| Formula | Symmetry | Theory | Result | measured |
|---|---|---|---|---|
| tetragonal ammonium tetrafluoroaluminate | P4₂/mbc | r²SCAN+rVV10 | volume 7.9 Å³/atom | volume 8.12 Å³/atom (diffraction) |
| HfNbGe2Sb2 | P4mm | r2SCAN | elastic constant (C11) 208 GPa; elastic constant (C12) 75.6 GPa; elastic constant (C13) 64.6 GPa; elastic constant (C33) 249 GPa; elastic constant (C44) 81.4 GPa; elastic constant (C66) 112 GPa | - |
| monoclinic La₃Ni₄In₇ | C2/m | r2SCAN | states at the Fermi level 0.57 per eV per atom | - |
| monoclinic MnIn₂Zr₂S₆ | C2/m | r2SCAN | electron mass (along a) 0.47 m_e; electron mass (along b) 1.3 m_e; electron mass (normal to the ab plane) 6.5 m_e | - |
| Mn4Ta2O9 | P-3c1 | r²SCAN+U | bulk over shear modulus 2.83; longitudinal sound speed 5.84 km/s; transverse sound speed 2.86 km/s; mean sound speed 3.21 km/s; Debye temperature 421 K; minimum lattice thermal conductivity 1.2 W/(m K) | - |
| tetragonal LaYAu₂ | P4/mmm | r2SCAN | colour CIELAB (L*) 79; colour CIELAB (a*) -4; colour CIELAB (b*) 1; colour CIELAB (C*) 4 | - |
| orthorhombic Y₂RhPdGa₄ | Amm2 | r2SCAN | field gradient Vzz (Rh) -4.39 ×10²¹ V/m²; field gradient's asymmetry (Rh) 0.85; field gradient Vzz (Pd) 5.06 ×10²¹ V/m²; field gradient's asymmetry (Pd) 0.72; quadrupole coupling size (Pd) 80.8 MHz; highest NQR line (Pd) 22.4 MHz | - |
| rhombohedral sumanene | R3c | r²SCAN+rVV10 | hole mass (along c) 2.7 m_e | - |
| orthorhombic Ba₅In₄Te₄Se₇ | Imm2 | r²SCAN+rVV10 | distance to the next valence band 0.08 eV | - |
| monoclinic CsKSnSe₂S | C2/m | HSE06 | computed least direct gap 2.95 eV; computed band gap with spin-orbit coupling 2.80 eV; computed least direct gap with spin-orbit coupling 2.95 eV | - |
| tinaksite (K₂NaCa₂TiSi₇O₁₉(OH)) | - | r2SCAN | nearest neighbours (H–O) 0.98 Å; nearest neighbours (Si–O) 1.57 Å; nearest neighbours (Ti–O) 1.85 Å; nearest neighbours (Ca–O) 2.23 Å; nearest neighbours (Na–O) 2.23 Å; nearest neighbours (K–O) 2.75 Å | - |
| tetragonal SmMg₂H₇ | P4₁2₁2 | r2SCAN | electron effective mass 1.20 m_e | - |
| hexagonal ordered Hf₀.₅Zr₀.₅Cu₂Al | P6̄m2 | r2SCAN | absorption of a small sphere in water (400 to 700 nm) 13 μm²/μm³; absorption of a small sphere in water (700 to 1350 nm) 4.9 μm²/μm³ | - |
| olivine-type CaCoGeO₄ | - | r²SCAN+U | electron density of states mass 0.28 m_e; effective density of conduction states at 300 K 3.6e+18 per cm³; distance to the next conduction band of its spin 0.41 eV; distance to the conduction bottom of the other spin 0.07 eV; hole mass 2.8 m_e; hole density of states mass 2.2 m_e | - |
| monoclinic C₈H₁₅Cl₃HgN₂ | Cc | r²SCAN+rVV10 | elastic constant (C11) 27.3 GPa; elastic constant (C12) 7.1 GPa; elastic constant (C13) 7.3 GPa; elastic constant (C22) 15.6 GPa; elastic constant (C23) 6.2 GPa; elastic constant (C33) 20.7 GPa | - |
| orthorhombic YSc₃P₄ | Cmmm | r2SCAN | states at the Fermi level 0.099 per eV per atom | - |